crystal; symmetry; case; theory; remark; result; expt.
Ba3Sb2O6; P-1; -; DFT (r2SCAN); -; static relative permittivity 17; -
double perovskite Sr2YTaO6; -; conduction electrons; r2SCAN with spin–orbit coupling; -; maximum PF/τ at room temperature with a Seebeck coefficient of at least 100 μV/K in magnitude 13 ×10¹⁰ W/(m K² s); -
orthorhombic MnGeN2; Pna2_1; -; DFT (r2SCAN); -; "high-frequency edge of the phonon DOS 793 cm⁻¹; highest LO phonon frequency at Γ 793 cm⁻¹; mean phonon frequency 400 cm⁻¹; Debye temp. (from avg. phonon frequency) 768 K; max. phononic bandgap width 96 cm⁻¹; zero-point vibrational energy (ZPVE) 74.5 meV per atom"; -
monoclinic Ni2P5O15; P2/c; T/K = 600; r2SCAN+U; "metallic, and in good metals electrons carry most of the heat; the lattice part leaves out scattering by electrons, so may be too high"; "lattice heat conductivity 1.2 W/m-K; phonon thermal conductivity of the isotopically pure crystal 1.2 W/m-K; κL at 100 nm grain size 1.2 W/m-K; thermal diffusivity due to phonons 0.42 mm²/s; volumetric heat capacity at constant volume 2.94 MJ/(m³ K); heat-capacity-weighted mean anharmonic linewidth relative to frequency (%) 6.5"; -
tetragonal Zn2TiO4; P4_322; holes; r2SCAN with spin–orbit coupling; -; "absolute Seebeck coefficient S(T = 300 K) at doping level N = 1e+18 cm⁻³ 728 μV K⁻¹; absolute Seebeck coefficient S(T = 300 K) at doping level N = 1e+19 cm⁻³ 529 μV K⁻¹; absolute Seebeck coefficient S(T = 300 K) at doping level N = 1e+20 cm⁻³ 332 μV K⁻¹; absolute Seebeck coefficient S(T = 300 K) at doping level N = 1e+21 cm⁻³ 140 μV K⁻¹"; -
hexagonal GdCuO2; P6_3/mmc; T/K = 300; DFT (r2SCAN); -; "force from third-order IFCs as % of that from second-order IFCs at classical thermal displacements 20; four-phonon share of heat-carrying phonon scattering in per cent 16; percentage of κ_lat carried by phonon coherences 1"; -
monoclinic CuPt2S4; P2/m; T/K = 300; DFT (r2SCAN); -; "50% quantile of the κL-weighted phonon frequency distribution for a 100 nm grain size 60 cm⁻¹; 90% quantile of the κL-weighted phonon frequency distribution for a 100 nm grain size 125 cm⁻¹"; -
monoclinic MnCr(PO4)2; P2_1/m; T/K = 600; r2SCAN+U; -; "lattice heat conductivity 5.0 W/m-K; phonon thermal conductivity of the isotopically pure crystal 5.0 W/m-K; κL at 100 nm grain size 3.7 W/m-K; thermal diffusivity due to phonons 1.5 mm²/s; volumetric heat capacity at constant volume 3.24 MJ/(m³ K); heat-capacity-weighted mean anharmonic linewidth relative to frequency (%) 2.9"; -
orthorhombic SrAu2SiS4; I222; -; r2SCAN+rVV10; -; "dNN(Si–S) 2.15 angstrom; dNN(Au–S) 2.33 angstrom; dNN(Sr–S) 3.03 angstrom"; -
Sr3Al2Si2; Immm; holes; HSE06 with spin–orbit coupling; -; "absolute Seebeck coefficient S(T = 900 K) at doping level N = 1e+18 cm⁻³ -7 μV K⁻¹; absolute Seebeck coefficient S(T = 900 K) at doping level N = 1e+19 cm⁻³ -7 μV K⁻¹; absolute Seebeck coefficient S(T = 900 K) at doping level N = 1e+20 cm⁻³ -7 μV K⁻¹; absolute Seebeck coefficient S(T = 900 K) at doping level N = 1e+21 cm⁻³ -10 μV K⁻¹"; -
tetragonal AgScTe2; P-42_1m; T/K = 300; r2SCAN+rVV10; -; "force from third-order IFCs as % of that from second-order IFCs at classical thermal displacements 23; four-phonon share of heat-carrying phonon scattering in per cent 13; percentage of κ_lat carried by phonon coherences 11"; -
chalcopyrite AgAlSe2; I-42d; -; DFT (r2SCAN); -; "position of the strongest infrared absorption band 360 cm⁻¹; maximum IR mode intensity 360 km/mol; summed IR intensity ΣI_IR 1030 km/mol; frequency of the highest polar LO mode 389 cm⁻¹"; -
orthorhombic Mg2ZnO3; Cmc2_1; holes; HSE06 with spin–orbit coupling; -; "maximum PF/τ at room temperature 9.9 ×10¹⁰ W/(m K² s); maximum PF/τ at 600 K 27 ×10¹⁰ W/(m K² s); maximum PF/τ at 900 K 34 ×10¹⁰ W/(m K² s)"; -
cubic Ba4Ir6O19; I23; -; DFT (r2SCAN); without LO-TO splitting; highest optical phonon frequency at Γ 702 cm⁻¹; -
Ca6PdO8; Fm-3m; -; DFT (r2SCAN); without LO-TO splitting; highest optical phonon frequency at Γ 497 cm⁻¹; -
tetragonal Sr2MgWO6; I4/m; -; DFT (r2SCAN); -; "mean static relative permittivity εs 19.7; mean polar optical phonon energy 68 meV; mean energy of the phonon modes ⟨Eph⟩ 42 meV"; -
D019 Fe3Sn; P6_3/mmc; -; DFT (r2SCAN); -; "mean linear CTE at room temperature 15.4 ppm/°C; fully quasi-harmonic thermal expansion coefficient at room temperature 17.7 ppm/°C; mode-averaged Grüneisen parameter ⟨γ⟩ at room temperature 1.90; thermal pressure coefficient γV at room temperature 5.3 MPa/K; ΔVZP/V_static 0.54 % of volume; average atomic volume at room temperature 14.38 A^3/atom"; volume 13.98 Å³/atom (diffraction)
monoclinic ThZr2F12; C2/m; -; DFT (r2SCAN); -; frequency of the highest polar LO mode 629 cm⁻¹; -
rhombohedral KLi3B4O8; R-3; T/K = 300; DFT (r2SCAN); -; "lattice contribution to the thermal conductivity parallel to a 2.2 W/m-K; lattice contribution to the b-axis thermal conductivity 2.2 W/m-K; κ_lat (c axis) 2.1 W/m-K"; -
trigonal NiGeTeO6; P-31c; -; r2SCAN+U; -; "nickel phonon band centre 187 cm⁻¹; germanium phonon band centre 286 cm⁻¹; tellurium phonon band centre 263 cm⁻¹; oxygen phonon band centre 507 cm⁻¹"; -
monoclinic ordered Bi2Te1.5Se1.5; Cm; holes; r2SCAN with spin–orbit coupling; The undoped crystal's own electrons and holes change the coefficient by 10 μV/K or more up to 10¹⁸ per cm³ at 300 K, up to 10¹⁹ at 600 K and up to 10²⁰ at 900 K, and the second set's often at heavier doping and lower temperature too. Those values, of which some even have their sign reversed, hang on the gap, and on giving electrons and holes the same relaxation time. r2SCAN usually makes a gap too narrow. HSE06 gives these bands a gap of 0.21 eV; "maximum PF/τ at room temperature 17 ×10¹⁰ W/(m K² s); maximum PF/τ at 600 K 31 ×10¹⁰ W/(m K² s); maximum PF/τ at 900 K 40 ×10¹⁰ W/(m K² s)"; -
hexagonal WC; P-6m2; conduction electrons; r2SCAN with spin–orbit coupling; The undoped crystal's own electrons and holes change the coefficient by 10 μV/K or more up to 10²¹ per cm³ at 300 K, up to 10²¹ at 600 K and up to 10²¹ at 900 K, and the second set's often at heavier doping and lower temperature too. Those values, of which some even have their sign reversed, hang on the overlap, and on giving electrons and holes the same relaxation time. r2SCAN can close a real gap. HSE06 gives these bands no gap; "absolute Seebeck coefficient S(T = 600 K) at doping level N = 1e+18 cm⁻³ 22 μV K⁻¹; absolute Seebeck coefficient S(T = 600 K) at doping level N = 1e+19 cm⁻³ 22 μV K⁻¹; absolute Seebeck coefficient S(T = 600 K) at doping level N = 1e+20 cm⁻³ 21 μV K⁻¹; absolute Seebeck coefficient S(T = 600 K) at doping level N = 1e+21 cm⁻³ 15 μV K⁻¹"; -
tetragonal EuZnSbF; P4/nmm; -; DFT (r2SCAN); -; "root-mean-square displacement of Eu along one axis at 0 K 0.040 angstrom; root-mean-square displacement of Zn along one axis at 0 K 0.052 angstrom; root-mean-square displacement of Sb along one axis at 0 K 0.040 angstrom; root-mean-square displacement of F along one axis at 0 K 0.066 angstrom"; -
monoclinic Sn5O6; P2_1/c; -; r2SCAN with spin–orbit coupling; -; "intrinsic σ/τ along the most conductive axis at 900 K 0.00030 ×10¹⁸ per Ω m s; undoped electrical conductivity over relaxation time along the second principal axis at 900 K 0.00017 ×10¹⁸ per Ω m s; undoped electrical conductivity over relaxation time along the third principal axis at 900 K 0.00011 ×10¹⁸ per Ω m s"; -